Simulation summary

Crystal & Symmetry & System & experiment & Functional & Cell volume per atom [Å³ per atom] \\
\hline
hexagonal HfN (hafnium nitride) & #194 & uniaxial [0001] strain of +2.4% & unstrained HfN (Fm-3m): volume 11.53 Å³/atom (diffraction) & MACE-MPA-0 (machine-learned potential) & 12 \\